Simulation summary

According to r2SCAN+rVV10, LaCo2B2 in I4/mmm has a V/N of 13.1 A^3/atom. At the DFT-HSE06 level, As2Se3 in C2/m, #12 shows a theoretical direct gap E_g^dir of 1.14 eV and a theoretical fundamental gap including spin–orbit effects of 1.03 eV. When As2Se3 (amorphous) is measured, the optical gap is 1.76 eV (Tauc plot). When As2Se3 (phase not stated) is measured, the smallest direct gap is 2.0 eV (single crystal, 300 K, optical absorption). At the DFT-r2SCAN level, Rb2HfO3 (rubidium hafnium oxide) in Cmcm, #63 shows a V/N of 19.3 A^3/atom. At the RPBE level, the (0001) surface of Hf4Sn2N3 (hafnium tin nitride) in P-3m1, #164 shows an O adsorption energy (RPBE) of 0.97 eV, an energy of adsorption of H2O (GGA-RPBE) of -0.05 eV and a RPBE adsorption energy of O relative to that of H2O of 1.02 eV. According to DFT-r2SCAN, Cs2SrSiO4 in P21/m has an enthalpy of formation of -2.66 eV per atom. At the DFT-r2SCAN level, Mn2Fe3GeSi2 in Cmcm, #63 shows a net spin moment of 1.52 μ_B/atom. At the DFT-r2SCAN level, SrHfAsN in P4/nmm shows an enthalpy of formation of -1.56 eV per atom. According to DFT-r2SCAN, the (0001) surface of Ta12Nb3In3N7 in P-31m has a surface energy of 0.23 J m⁻². At the r2SCAN, harmonic level, Ge5Te2S8 in I-4, #82 shows a minimum optical phonon frequency at q = 0 (r2SCAN, imaginary given as negative) of 43 cm⁻¹, a highest q = 0 phonon frequency from the analytic part of the r2SCAN dynamical matrix of 399 cm⁻¹, a lowest r2SCAN vibrational frequency among modes that double the unit cell (negative for an imaginary mode) of 29 cm⁻¹, a phonon ω_min (r2SCAN, negative if imaginary, else 0) of 0 cm⁻¹, a highest phonon frequency calculated with r2SCAN of 408 cm⁻¹ and a mean phonon wavenumber at the r²SCAN level of 208 cm⁻¹. At the DFT-r2SCAN level, NaWO3 (sodium tungsten oxide) in Pnma, #62 shows a V/N of 11.5 A^3/atom. In the lab, NaWO3 (Pm-3m) shows a volume of 11.50 Å³/atom (diffraction). At the DFT-r2SCAN level, the (10-11) surface of TiCoGe (titanium cobalt germanide) in P-62m, #189 shows a surface energy of 2.08 J m⁻². According to DFT-r2SCAN, the (01-1) surface of (NH4)4KMgZn6In2F21 in P1 has a surface energy of 0.42 J m⁻². At the r2SCAN+rVV10 level, NdY3S6 (neodymium yttrium sulfide) in P21/m, #11 shows a modulus of rigidity of 47 GPa and an elastic modulus of 119 GPa. According to DFT-r2SCAN, a B2 DyMg(310) slab has a surface energy of 1.11 J m⁻². According to r2SCAN+rVV10, Li2BaSrGa2N4 in P21/c, #14 has a modulus of rigidity of 52 GPa and an elastic modulus of 131 GPa. According to DFT-r2SCAN, intermetallic NiCu2Al3 in P-3m1, #164 has a bulk modulus B of 152 GPa. At the r2SCAN+rVV10 level, a Pt9As6Te2(211) slab in Fm-3m, #225 (remark: perhaps lowered by a distortion) shows a surface energy of 1.08 J m⁻². According to r2SCAN+U, Y7Cu16TaO32 (yttrium copper tantalum oxide) in C2, #5 (remark: the magnetic order is undecided) has a net spin moment of 0.18 μ_B/atom. At the DFT-HSE06 level, Ba18Y11BiMo6O54 in P-1 shows a theoretical VBM–CBM gap of 0.97 eV. At the r2SCAN+rVV10 level, the (01-12) surface of MoN2 (molybdenum nitride) in R-3m, #166 shows a surface energy of 1.49 J m⁻². According to DFT-r2SCAN, intermetallic Ba2Al9 in R-3c, #167 has a V/N of 23.4 A^3/atom. At the DFT-r2SCAN level, ScTa2WC4 (scandium tantalum tungsten carbide) in P4/mmm, #123 shows an enthalpy of formation of -0.53 eV per atom. According to DFT-HSE06, Hg2Zn3GeP2Se4 in P-4m2, #115 has a theoretical direct gap E_g^dir of 0.52 eV and a theoretical fundamental gap including spin–orbit effects of 0.47 eV. At the r2SCAN+U level, Y3MoO7 (yttrium molybdenum oxide) in C2221, #20 shows a V/N of 13.1 A^3/atom.